Calculated properties

DFT-r2SCAN run on cubic perovskite barium stannate, ruthenium substitutional on tin, 1 of 8 replaced finished: a-axis length = 4.119 Å, average bond length at the dopant site (6 nearest neighbors) = 2.030 Å, volume change per atom = -0.899 %
DFT-r2SCAN run on CSi₈Sn (Cm) finished: shortest interatomic distance d_min = 1.914 Å
DFT-r2SCAN run on CGaTi₂ (R3̄m) finished: calculated bandgap energy = 0.00 eV
HSEsol run on Lu2BiO2 (I4/mmm) finished: calculated bandgap energy = 0.00 eV; vs lab value: band gap 0 eV (ThCr2Si2 type, a metal, no gap)
evGW0@PBEsol run on Bi2S2Te (R3m) finished: calculated bandgap energy = 1.13 eV
DFT-PBEsol run on AlMoO₈Sr₄ (Cmmm), neutral oxygen vacancy (next to 1 Al), 28-atom supercell, referenced to the pure elements finished: E_form = 5.08 eV
DFT-HSE06 run on Ag2CO3 (P21/m), Sb substituting for Ag, 1 in 12 finished: calculated largest energy gap near the Fermi level = 1.521 eV, calculated E_gap (HOMO-LUMO) = 1.521 eV; vs lab value: undoped Ag2CO3 (monoclinic, P21/m): band gap 2.5 eV
DFT-r2SCAN run on FeSi-type AlPd(110), 3.4 Å thick film finished: surface energy per unit area = 1.75 J/m2
DFT-PBEsol run on beta-B₃Si, neutral silicon vacancy (site 2 of 2), 32-atom supercell, B-rich conditions finished: E_form = 3.23 eV
HISS run on In5P4As (R-3m), (11-20) surface, 5.8 Å film finished: calculated bandgap energy = 0.00 eV
DFT-r2SCAN run on CaMg₂O₈V₂ (R3m) finished: average volume per atom = 11.9 Å^3/atom
OFR2 run on PoGa2Se4 (I4/m) (remark: doubtful: it includes the strain energy of another functional's geometry) finished: E_f = -0.49 eV/atom
MACE-MPA-0 (machine-learned potential) run on IrO₂ (iridium oxide) (P4₂/mnm) finished: E_f = -0.94 eV/atom; vs lab value: formation enthalpy -57.4 kcal/mol (298 K)
rVV10 run on ScOBr (Pmmn) finished: average volume per atom = 20.5 Å^3/atom; vs lab value: volume 20.36 Å³/atom (293 K, diffraction)
DFT-HSE06 run on LiAuS2 (C2/m), P substituting for S, 12.5% P finished: calculated E_gap (HOMO-LUMO) = 0.000 eV
DFT-PBEsol run on MnRu₅ (P2/m) finished: average volume per atom = 13.0 Å^3/atom
LAK run on FeB-type HfSi (Pnma) finished: electronic DOS in a window of about ±0.4 eV centered on the Fermi energy = 0.240 states/eV per atom
DFT-PBEsol run on Os₂U (P6₃/mmc) finished: E_f = -0.03 eV/atom
OFR2 run on BaLa₄ (I4/mmm) finished: electronic DOS in a window of about ±0.4 eV centered on the Fermi energy = 1.641 states/eV per atom
MACE-MPA-0 (machine-learned potential) run on Ge₂HfNi (Pmn2₁) finished: E_f = -0.37 eV/atom
PET-MAD-S 1.6 (machine-learned potential) run on BeCd₃Se₂Te₂ (Cmm2) finished: polycrystalline transverse sound velocity = 1.869 km/s, Debye temperature (elastic) = 204.2 K
PET-MAD-S 1.6 (machine-learned potential) run on FPRuSr (P4/nmm) finished: bulk modulus B0 = 84 GPa
DFT-HSE06 run on IrKS₂, slab model of the (112̄0) surface, thickness: approx. 11 Å, indexing: ordered cell, substitution: Rb for outermost K finished: calculated bandgap energy = 1.38 eV
HISS run on MgSe₃TeZn₃(112̄0) (P3m1), 4.1 Å thick film finished: calculated smallest direct gap = 4.026 eV